Calculated properties

## L10 NiCu [No. 123], neutral copper vacancy (V(Cu)), 32-atom supercell
GGA-PBEsol results
remark: doubtful
density of states within about 0.4 eV of the Fermi level: 1.192 states/eV per atom
spin polarisation near the Fermi level: -14.36 %
net spin moment of the cell: 2.112 μB

## orthorhombic GeSi3O8 [No. 65], neutral silicon vacancy (V(Si)) (site 2 of 2), 24-atom supercell
PBE+D3(BJ) results
remark: doubtful: the moment doesn't fit the electron count, so bands are partly filled on this k-mesh
net spin moment of the cell: 3.083 μB
largest spin moment on one atom: 0.491 μB

## chalcopyrite AgGaSe2
r²SCAN results
calculated widest gap near the Fermi level: 0.601 eV
calculated gap between filled and empty levels: 0.601 eV
lab value: band gap 1.83 eV (direct)

## rhombohedral SnGeSTe [No. 160], (11-20)-oriented surface, t_film = 6.2 Å
HSE06@PBE results
electron affinity: 3.95 eV

## trigonal Ga3ScAl2N6 [No. 157], (10-10)-oriented surface, t_film = 9.7 Å
GGA-PBE results
electron affinity: 3.51 eV

## ScInN2 [I41/amd], (001) surface, 6.8 Å film
LDA results
remark: doubtful: it includes the strain energy of another functional's geometry
surface energy: 1.27 J/m2

## orthorhombic Sr2CuO3 [No. 71], (010)-oriented surface, t_film = 8.0 Å
GGA-PBE results
calculated band gap: 0.57 eV
lab value: bulk Sr2CuO3 (Immm): optical gap 1.5 eV (roughly, the absorption edge, at an unstated temperature)

## monoclinic TiMo6 [No. 12], (100)-oriented surface, t_film = 8.9 Å
GGA-PBE results
density of states within about 0.2 eV of the Fermi level: 0.735 states/eV per atom